Simulation summary

GGA-PBEsol run on ScRh₃ (space group Pm3̄m) finished: V/N = 14.5 Å^3/atom [experiment: volume = 14.93 Å³/atom (diffraction)]
vdW-DF-cx run on Ta (space group Im3̄m) finished: V/N = 17.7 Å^3/atom [experiment: volume = 18.01 Å³/atom (diffraction)]
rVV10 run on tetragonal Pt₂Si finished: V/N = 16.3 Å^3/atom [experiment: volume = 15.49 Å³/atom (diffraction)]
revPBE+D3 run on β-RuP4 (space group P-1) finished: V/N = 15.0 Å^3/atom [experiment: volume = 15.44 Å³/atom (diffraction)]